DFT results

Q: What does PBE+D3(BJ) give for antimony trisulfide (R-3m)?
A: The cell volume per atom is 23.6 Å³/atom.
In the lab, Sb2S3 (Pnma) shows a volume of 24.38 Å³/atom (293 K, diffraction).